DFT results

According to DD-RSH-CAM, C20H14S2 (P21/c) (at p = 4 GPa) has a calculated direct band gap of 2.012 eV.

According to DFT-r2SCAN, the Mo-Mn-Cr-Co compound Mo4Mn5CrCo2 (C2/m) has an a-axis lattice constant of 7.973 Å, a cell parameter along the b axis of 4.620 Å, a lattice parameter c of 8.335 Å, a mass density of 9.474 g/cc, a nearest-neighbor distance averaged over all atoms of 2.443 Å and an angle β between the conventional lattice vectors a and c of 108.9 °.

When unstrained MgCu2SiS4 (Pmn21) is measured, the volume is 18.83 Å³/atom (293 K, diffraction). At the DFT-r2SCAN level, MgCu2SiS4 (Pmn21) (+1.5% biaxial strain in the (100) plane) shows a volume of 18.9 Å³ per atom.

According to PBEsol+DMFT, the Fe-Pt-Ni compound Fe2Pt2Ni3 (Cmmm) has a highest long-lived on-site d-electron moment in the paramagnetic (PM) phase of 2.200 μB and a largest instantaneous d-electron local moment of 2.580 μB.